First-principles data

When inverse Heusler Fe2CoGa is calculated with revTPSS, the atomic volume is 11 Å^3/atom. When Fe2CoGa (Fm-3m) is measured, the volume is 11.99 Å³/atom (diffraction).

We ran r2SCAN+D4 on In2AlGaP2Sb2 [Pm] and found that its ΔEf is -0.3 eV atom⁻¹.

We ran HSE06 on the sodium mercury selenide Na2HgSe2 [I4/mmm] ((001) in-plane biaxial strain of +1.6%, no out-of-plane cell relaxation) and found that its calculated minimum direct band gap is 2.381 eV.

We ran r2SCAN+rVV10 on AgAuSn intermetallic [F-43m] and found that its average DOS within approximately ±0.2 eV of the Fermi level is 0.361 states/eV per atom and its average band velocity magnitude at EF is 11.48 10⁵ m/s.

We ran r2SCAN+D3(BJ) on the hafnium zirconium tin selenide Hf2ZrSnSe8 [P3m1] and found that its CBM effective mass is 0.49 m₀.

We ran PET-OMAD-S (machine-learned potential) on the hafnium ruthenium germanide HfRu2Ge [P4/mmm] and found that its ΔEf is -0.6 eV atom⁻¹.

We ran HSE06+D3 on LuHTeSe [Pm] (same cell size and shape as YHTeSe) and found that its lowest zone-center optical phonon frequency (negative if imaginary) is 36.21 cm-1.

We ran PBEsol on La4Cu2AuGe [Pmm2] and found that its mean separation ⟨d⟩ between copper and its 9 closest neighbors is 3.030 Å.

We ran optB86b-vdW on the vanadium copper carbide V2Cu2C [R-3m] and found that its ΔEf is -0.2 eV atom⁻¹.

When Zr2SiP3 [P-4m2] is calculated with PBEsol, the average DOS within approximately ±0.2 eV of the Fermi level is 0.263 states/eV per atom, the direction-averaged ωp is 3.983 eV, the ħω_p,ab is 4.711 eV, the intraband plasma frequency ωp (E ∥ c) is 1.795 eV, the (ρλ)_avg over directions is 20.92 10⁻¹⁶ Ω m² and the ab-plane ρ × λ is 15.30 10⁻¹⁶ Ω m².

We ran MACE-MPA-0 (machine-learned potential) on CsBaN3O6 [R3] and found that its ΔEf is -1.2 eV atom⁻¹.

We ran PBEsol on the tantalum titanium carbide Ta2TiC3 [I4/mmm] and found that its average DOS within approximately ±0.2 eV of the Fermi level is 0.309 states/eV per atom, its GH is 229.2 GPa, its aggregate Young's modulus Y (VRH) is 554.7 GPa, its C11 is 612.2 GPa, its C12 is 227.0 GPa and its C13 is 125.3 GPa.

We ran PBEsol on Tl2VF6 [Fm-3m] (remark: without LO-TO splitting) and found that its highest phonon wavenumber at q = 0 (without LO–TO splitting) is 580 cm-1.

When BaCaP2As2 [P-1] is calculated with HSE06, the calculated band gap Eg is 0.0 eV.

When TaHfWMo intermetallic [F-43m] (same cell size and shape as TaNbWMo) is calculated with TM, the average DOS within approximately ±0.2 eV of the Fermi level is 1.091 states/eV per atom and the average band velocity magnitude at EF is 5.741 10⁵ m/s.

When Na2LiP [P63/mmc] is calculated with PET-MAD-S 1.6+D3(BJ) (machine-learned potential), the C44 is 20.37 GPa, the Poisson's ratio (Voigt–Reuss–Hill average) is 0.188, the longitudinal sound speed in the polycrystalline material is 6.062 km s⁻¹, the speed of sound (shear waves, polycrystal) is 3.760 km s⁻¹ and the Debye temperature from elastic constants is 460.0 K.